{"formula": "Hf19C11P5S4", "sg": "P3m1", "case": "compare: mixture", "xc": "BEEF-vdW", "energy of formation ΔEf at the BEEF-vdW level [eV per atom]": -1.096, "BEEF-vdW ensemble standard deviation of the formation energy [eV per atom]": 0.169, "uncertainty in the energy above the competing-phase mixture [meV per atom]": 9, "fraction of ensemble samples in which its formation from the competing phases is energetically favourable [%]": 0.00}
{"formula": "cubic Tm3Ni6Ge2", "sg": "#229", "case": "compare: mixture", "xc": "BEEF-vdW", "energy of formation ΔEf at the BEEF-vdW level [eV per atom]": -0.595, "BEEF-vdW ensemble standard deviation of the formation energy [eV per atom]": 0.057, "uncertainty in the energy above the competing-phase mixture [meV per atom]": 29, "fraction of ensemble samples in which its formation from the competing phases is energetically favourable [%]": 32}
{"formula": "Ti4NbN5", "sg": "I4/m", "case": "compare: mixture", "xc": "BEEF-vdW", "energy of formation ΔEf at the BEEF-vdW level [eV per atom]": -1.494, "BEEF-vdW ensemble standard deviation of the formation energy [eV per atom]": 0.225, "uncertainty in the energy above the competing-phase mixture [meV per atom]": 8, "fraction of ensemble samples in which its formation from the competing phases is energetically favourable [%]": 0.00}
{"formula": "monoclinic Zn19Zr19NbN40", "sg": "#8", "case": "compare: mixture", "xc": "BEEF-vdW", "energy of formation ΔEf at the BEEF-vdW level [eV per atom]": -0.825, "BEEF-vdW ensemble standard deviation of the formation energy [eV per atom]": 0.200, "uncertainty in the energy above the competing-phase mixture [meV per atom]": 3, "fraction of ensemble samples in which its formation from the competing phases is energetically favourable [%]": 0.00}
{"formula": "ReOs3Ir3", "sg": "P63/m", "case": "compare: elements", "xc": "BEEF-vdW", "energy of formation ΔEf at the BEEF-vdW level [eV per atom]": -0.093, "BEEF-vdW ensemble standard deviation of the formation energy [eV per atom]": 0.021}
{"formula": "tetragonal TiPd3", "sg": "#139", "case": "compare: structure", "experiment": "TiPd3 (P63/mmc): formation enthalpy = -260 kJ/mol", "xc": "BEEF-vdW", "energy of formation ΔEf at the BEEF-vdW level [eV per atom]": -0.564, "BEEF-vdW ensemble standard deviation of the formation energy [eV per atom]": 0.096, "σ(ΔE) relative to the lower-energy polymorph reported in its trial [meV per atom]": 9, "ensemble probability of being more stable than the lower-energy structure reported in its trial [%]": 0.00}
{"formula": "KTi6C4O4", "sg": "P21/m", "case": "compare: mixture", "xc": "BEEF-vdW", "energy of formation ΔEf at the BEEF-vdW level [eV per atom]": -1.732, "BEEF-vdW ensemble standard deviation of the formation energy [eV per atom]": 0.166, "uncertainty in the energy above the competing-phase mixture [meV per atom]": 11, "fraction of ensemble samples in which its formation from the competing phases is energetically favourable [%]": 5}
{"formula": "hexagonal LiTaO2", "sg": "#194", "case": "compare: mixture", "xc": "BEEF-vdW", "energy of formation ΔEf at the BEEF-vdW level [eV per atom]": -2.363, "BEEF-vdW ensemble standard deviation of the formation energy [eV per atom]": 0.240, "uncertainty in the energy above the competing-phase mixture [meV per atom]": 49, "fraction of ensemble samples in which its formation from the competing phases is energetically favourable [%]": 35}
{"formula": "hexagonal Ti5Ge4", "sg": "#193", "case": "compare: structure", "xc": "BEEF-vdW", "energy of formation ΔEf at the BEEF-vdW level [eV per atom]": -0.634, "BEEF-vdW ensemble standard deviation of the formation energy [eV per atom]": 0.134, "σ(ΔE) relative to the lower-energy polymorph reported in its trial [meV per atom]": 15, "ensemble probability of being more stable than the lower-energy structure reported in its trial [%]": 31}
{"formula": "orthorhombic LaWB4", "sg": "#65", "case": "compare: mixture", "xc": "BEEF-vdW", "energy of formation ΔEf at the BEEF-vdW level [eV per atom]": -0.458, "BEEF-vdW ensemble standard deviation of the formation energy [eV per atom]": 0.077, "uncertainty in the energy above the competing-phase mixture [meV per atom]": 27, "fraction of ensemble samples in which its formation from the competing phases is energetically favourable [%]": 18}
{"formula": "orthorhombic Hf3Si4AsTe", "sg": "#63", "case": "compare: mixture", "xc": "BEEF-vdW", "energy of formation ΔEf at the BEEF-vdW level [eV per atom]": -0.598, "BEEF-vdW ensemble standard deviation of the formation energy [eV per atom]": 0.166, "uncertainty in the energy above the competing-phase mixture [meV per atom]": 70, "fraction of ensemble samples in which its formation from the competing phases is energetically favourable [%]": 48}
{"formula": "rhombohedral Y6Hf7P14", "sg": "#148", "case": "compare: mixture", "xc": "BEEF-vdW", "energy of formation ΔEf at the BEEF-vdW level [eV per atom]": -1.372, "BEEF-vdW ensemble standard deviation of the formation energy [eV per atom]": 0.160, "uncertainty in the energy above the competing-phase mixture [meV per atom]": 27, "fraction of ensemble samples in which its formation from the competing phases is energetically favourable [%]": 9}